formula & space group & case & experiment & theory & remark & result \\
\hline
Hf$_5$C$_4$N & R-3m & +1.2% equibiaxial strain in (0001) & - & r²SCAN & - & mean density of states in a window of roughly ±0.2 eV centred on E$_F$ 0.136 states/eV per atom; strain energy 5.960 meV per atom; mean biaxial stress (tension positive) 6.665 GPa \\
chalcopyrite ZnGeAs$_2$ & - & -1% uniaxial strain parallel to [001] & unstrained ZnGeAs2 (I-42d): highest zone-centre phonon = 276 cm⁻¹ (room-temperature micro-Raman) & CHGNet 0.3.0 (machine-learned potential) & without LO-TO splitting & ω$_{max}$(Γ) 174 cm⁻¹ \\
barium zinc silicide (BaZn$_2$Si$_2$) & Imm2 & - & - & PET-MAD-S 1.6 (machine-learned potential) & without LO-TO splitting & ω$_{max}$(Γ) 284 cm⁻¹ \\
indium gallium scandium nitride (InGa$_2$ScN$_4$) & P3m1 & -1% uniaxial strain parallel to [0001] & - & GGA-PBEsol & doubtful & ε$_s$ 12.2 \\
potassium thallium aluminum fluoride (KTlAl$_2$F$_8$) & Cmmm & (001)-plane biaxial strain: +2%, cell clamped out of plane & - & PET-OMat-S (machine-learned potential) & - & strain energy 3.718 meV per atom; mean biaxial stress (tension positive) 1.998 GPa \\
beryllium telluride (BeTe) & Fm-3m & - & - & PBE+D3(BJ) & - & ΔE$_f$ 0.15 eV atom⁻¹ \\
Ni$_6$BSi$_2$ & P-62m & - & - & GGA-PBEsol & - & ΔE$_f$ -0.55 eV atom⁻¹ \\
titanium molybdenum sulfide (TiMoS$_4$) & P-6m2 & at 2 GPa & - & optB88-vdW & - & electronic DOS g(E$_F$) 0.284 states/eV per atom \\
indium gallium nitride (InGa$_2$N$_3$) & I-4m2 & +2% uniaxial strain parallel to [001] & - & GFN1-xTB (tight binding) & without LO-TO splitting & ω$_{max}$(Γ) 469 cm⁻¹ \\
yttrium scandium nitride (Y$_3$Sc$_4$N$_7$) & Cm & - & - & GGA-PBE & doubtful: the gap is so narrow that the bands may be crossed or inverted & theoretical E$_g$ 0.11 eV \\
magnesium zinc tin oxide (MgZnSn$_2$O$_6$) & R3 & at 8 GPa & - & GGA-PBEsol & - & atomic volume 10.9 Å^3/atom \\
TiSi$_2$O$_6$ & C222 & - & - & r²SCAN+rVV10 & - & theoretical smallest valence-to-conduction band gap at the same k-point 4.636 eV \\
In$_2$CdMg$_2$SiO$_8$ & Cm & +1.6% equibiaxial strain in (001) & - & GGA-PBE & - & average electron effective mass 0.26 mₑ \\
Li2TeO3 & Cc & +0.5% biaxial strain in the (100) plane & unstrained Li2TeO3 (C2/m): volume = 27.53 Å³/atom (diffraction) & PET-OMat-S (machine-learned potential) & - & atomic volume 13.0 Å^3/atom \\
lanthanum iron selenide (LaFeSe$_3$) & Pm-3m & - & - & SCAN & - & mean density of states in a window of roughly ±0.2 eV centred on E$_F$ 0.715 states/eV per atom; spin polarization near the Fermi level -64.48 %; maximum spin magnetic moment on a single atom 3.107 μ_B \\
Be$_2$PI & P3m1 & - & - & LDA & - & hole effective mass (harmonic mean over directions) 0.502 mₑ; Hill shear modulus 27.60 GPa; aggregate Young's modulus Y (VRH) 69.47 GPa; elastic modulus C$_{11}$ 153.1 GPa; elastic modulus C$_{12}$ 48.20 GPa \\
Ti$_3$ZrGe$_4$Si$_4$ & C2 & - & - & GGA-PBE & - & mean density of states in a window of roughly ±0.4 eV centred on E$_F$ 0.371 states/eV per atom \\
SiO2 & Cc & -4.5% uniaxial strain along [100], other dimensions held & SiO2 (amorphous): electron mass = 0.5 m_e (film, tunnelling effective mass, thermally grown thin oxide, Fowler-Nordheim tunnelling) & r²SCAN & - & average electron effective mass 0.55 mₑ \\
scandium bismuth aluminum oxide (ScBi$_2$AlO$_6$) & R3 & - & - & GGA-PBE & - & atomic volume 16.4 Å^3/atom \\
K2ZrMoO6 & P4/mmm & - & - & GGA-PBEsol & - & ΔE$_f$ -2.45 eV atom⁻¹ \\
Rb2Cu3S4 & Fmmm & - & - & SevenNet-0 (machine-learned potential) & - & bulk modulus B$_0$ 23 GPa \\
Pb2TiMoO6 & P4/mmm & - & - & CHGNet 0.3.0 (machine-learned potential) & - & atomic volume 13.3 Å^3/atom \\
yttrium aluminum nitride (YAl$_3$N$_4$) & Pmmm & - & - & GGA-PBEsol & - & atomic volume 10.0 Å^3/atom \\
ZnCdAsBr & R3m & in the CdZnAsI lattice & - & r²SCAN0 & - & theoretical E$_g$ 0.84 eV \\
zirconium platinum sulfide (ZrPtS$_4$) & P2/m & +2% uniaxial strain parallel to [010] & - & GW (G0W0 from PBE) & - & theoretical smallest valence-to-conduction band gap at the same k-point 1.424 eV \\
BaSb2O6 & P-31m & - & - & LDA & doubtful: it includes the strain energy of another functional's geometry & ΔE$_f$ -2.22 eV atom⁻¹ \\
gallium aluminum nitride (GaAl$_5$N$_6$) & P3m1 & - & - & GGA-PBEsol & - & length of lattice vector a 3.110 Å; lattice parameter c 15.23 Å; calculated density 3.757 g/cm^3; ⟨d$_{NN}$⟩ 1.897 Å \\
ordered Hf$_{0.375}$Ti$_{0.625}$Si & Pm & - & - & GGA-PBE & - & atomic volume 15.8 Å^3/atom \\
CoNiSi2 & Pmn21 & - & - & r²SCAN & - & calculated density 6.181 g/cm^3; ⟨d$_{NN}$⟩ 2.258 Å; length of lattice vector a 3.177 Å; cell parameter along the b axis 5.129 Å; lattice parameter c 5.731 Å; mean distance between the cobalt site and the 10 closest atoms 2.463 Å \\
SnBa$_2$Si$_2$O$_8$ & P4bm & - & - & MACE-MPA-0 (machine-learned potential) & - & lowest optical-branch frequency at the BZ center (negative for an imaginary mode) 13.77 cm⁻¹ \\
beta-Si3N4 & P63/m & +1.2% uniaxial strain along [11-20] & unstrained Si3N4 (γ, spinel, Fd-3m): band gap = 5.05 eV (direct) & GFN1-xTB (tight binding) & - & theoretical smallest valence-to-conduction band gap at the same k-point 5.102 eV \\
B2 YRh & Pm-3m & -2.25% uniaxial strain along [001], other dimensions held & - & LDA & without LO-TO splitting & ω$_{max}$(Γ) 160 cm⁻¹ \\